DFT results

[optB88-vdW] monoclinic Ti₄C₂O (C2/m, no. 12), (001) slab, 13.9 Å thick film: DOS near EF (about ±0.2 eV) = 0.602 states/eV per atom
[rev-vdW-DF2] monoclinic TaW₃Si₈ (C2/m, no. 12), (001) slab, 11.9 Å thick film: DOS near EF (about ±0.2 eV) = 0.440 states/eV per atom
[PET-OMAD-S (machine-learned potential)] monoclinic Mg₃La₄ (P2/m, no. 10), neutral La vacancy (15-fold site), Mg-rich limit, 28-atom supercell: formation energy E_f = 0.9 eV
[r²SCAN] monoclinic Sr₃Au₄Al₂ (C2/m, no. 12), Cu incorporated on the Au sublattice (3-fold site), 1 out of 12: unit-cell edge length a = 11.69 Å, lattice constant b = 4.559 Å, cell parameter along the c axis = 9.023 Å, avg. dopant–NN distance (3 neighbors) = 2.513 Å, lattice volume change on a per-atom basis = -0.839 %
[r2SCAN+rVV10] Mg3ZnAl3Ge2 (P-62m), (10-10) surface, 5.8 Å film: WF = 4.3 eV
[HSE06+D3(BJ)] tetragonal bismuthyl bromide (P4/nmm, no. 129): calculated max. energy gap near EF = 3.075 eV, calculated highest occupied to lowest unoccupied eigenvalue gap = 3.075 eV; vs measured: band gap 2.75 eV
[r²SCAN] Y3AsTe2 (P-3m1), Sc substituting for Y (next to 3 As and 3 Te), 1 in 12: energy of substitution = 0.6 eV
[EV93] tetragonal Pb₄SnS₅ (I4/m, no. 87), (110) slab, 19.7 Å thick film: calculated min. direct gap = 0.851 eV
[HSE06] double perovskite Sr₂CaMoO₆, Lu incorporated on the Sr sublattice, 1 out of 8: calculated max. energy gap near EF = 2.831 eV, calculated highest occupied to lowest unoccupied eigenvalue gap = 0.201 eV, net μ_spin per cell = 1 μ_B, largest local spin magnetic moment μ_spin = 0.539 μ_B; vs measured: undoped Sr2CaMoO6 (P21/c): band gap 2.7 eV (powder, diffuse reflectance)
[PBEsol] monoclinic Zr₃Cr₂N₅ (C2/m, no. 12), neutral Zr vacancy (site 2 of 2), relative to the pure elements, supercell of 30 atoms: formation energy E_f = 3.2 eV
[r²SCAN] rhombohedral Sc₃NbO (R3̄m, no. 166), Sn incorporated on the Nb sublattice, 1 out of 7: unit-cell edge length a = 6.273 Å, cell parameter along the c axis = 7.690 Å, avg. dopant–NN distance (12 neighbors) = 3.190 Å, lattice volume change on a per-atom basis = 0.790 %
[HSE06] Ag5Hg4P8Cl5 (C2/m), neutral Ag vacancy (3-fold site), 44-atom cell (remark: doubtful: the moment doesn't fit the electron count, so bands are partly filled on this k-mesh): calculated max. energy gap near EF = 1.962 eV, calculated highest occupied to lowest unoccupied eigenvalue gap = 0.000 eV, net μ_spin per cell = 0.500 μ_B, largest local spin magnetic moment μ_spin = 0.040 μ_B
[TASK] ZrSn3S8 (P-3m1), Se substituting for S (site 4 of 4), 1 in 24: calculated max. energy gap near EF = 1.801 eV, calculated highest occupied to lowest unoccupied eigenvalue gap = 1.801 eV
[vdW-DF-cx] trigonal AlGeTe₃ (P3̄1m, no. 162), 2D sheet, 1 layer thick: calculated min. direct gap = 1.351 eV
[HSE06] MnPd14Ag (P4/mmm), neutral O interstitial, 32-atom cell: net μ_spin per cell = 15.72 μ_B, largest local spin magnetic moment μ_spin = 4.408 μ_B
[HLE17] rhombohedral RbTbS₂ (R3̄m, no. 166), neutral Tb vacancy, 28 atoms/cell: net μ_spin per cell = 39 μ_B, largest local spin magnetic moment μ_spin = 5.507 μ_B